Calculated properties

compound & space group & method & calculated band gap [eV] & lab value \\
\hline
ScIn(PO4)2 & I-4m2 & DFT-HSE06 & 6.0 & - \\
rubidium thallium chromium oxide RbTl₂Cr₃O₁₂ & C2/m, No. 12 & DFT-HSE06 & 2.8 & - \\
clinopyroxene MgGeO3 & C2/c & DFT-HSE06 & 4.6 & MgGeO3 (Pbca): optical gap 5.68 eV (polycrystal, 295 K, diffuse reflectance) \\
SrThTe4 & P21 & r²SCAN+rVV10 & 0.1 & - \\
strontium tetrafluoroborate & Fm-3m, No. 225 & r²SCAN+rVV10 & 8.5 & - \\
potassium copper niobium selenide K₂CuNbSe₄ & Fddd, No. 70 & DFT-HSE06 & 2.5 & - \\
Ba2HgWO6 & I4/m & DFT-HSE06 & 3.4 & - \\
AcLaO₂Te & Cmcm, No. 63 & DD-r²SCANH with spin-orbit coupling & 3.2 & - \\
Lu-Al compound LuAl₂ & P6/mmm, No. 191 & r²SCAN+rVV10 & 0.0 & LuAl2 (C15 (Cu2Mg type), Fd-3m): band gap 0 eV (a metal, no gap) \\
lanthanum tin bromide La₂SnBr₂ & R-3m, No. 166 & GW (G₀W₀@r²SCAN) & 0.4 & - \\
NiSc6Cl10 & P-1 & DFT-HSE06 & 1.0 & - \\
radium titanium nitride RaTiN₂ & P4/nmm, No. 129 & DFT-r2SCAN & 0.8 & - \\
HgMgPO₄ & P-1, No. 2 & DFT-HSE06 & 4.1 & - \\
CsInCl4 & Pnma & DFT-HSE06 & 5.2 & - \\
RBBF & R-3c, No. 167 & DD-r²SCANH with spin-orbit coupling & 10.9 & RbBe2(BO3)F2 (R32): optical gap 8.18 eV (UV absorption edge) \\
barium lead oxide Ba₂PbO₃ & P321, No. 150 & DFT-HSE06 & 3.4 & - \\
potassium palladium phosphide K₂PdP₂ & Cmcm, No. 63 & DD-r²SCANH with spin-orbit coupling & 2.0 & - \\
RuK₂ONI₅ & Pnma, No. 62 & DFT-HSE06 & 2.2 & - \\
KGeSb & P63mc & DFT-HSE06 & 0.8 & - \\
In3AsSe3 & Pmm2 & DD-r²SCANH with spin-orbit coupling & 1.2 & - \\
Cs₂TeSe₃ & Cm, No. 8 & r²SCAN+rVV10 & 1.5 & - \\
strontium zinc arsenide Sr₂Zn₂As₃ & C2/m, No. 12 & evGW0 & 0.9 & - \\
K-Sr-Bi compound KSrBi & P6₃/mmc, No. 194 & DFT-HSE06 & 0.3 & - \\
CsGeH₃ & Cm, No. 8 & G0W0 with spin-orbit coupling & 4.9 & - \\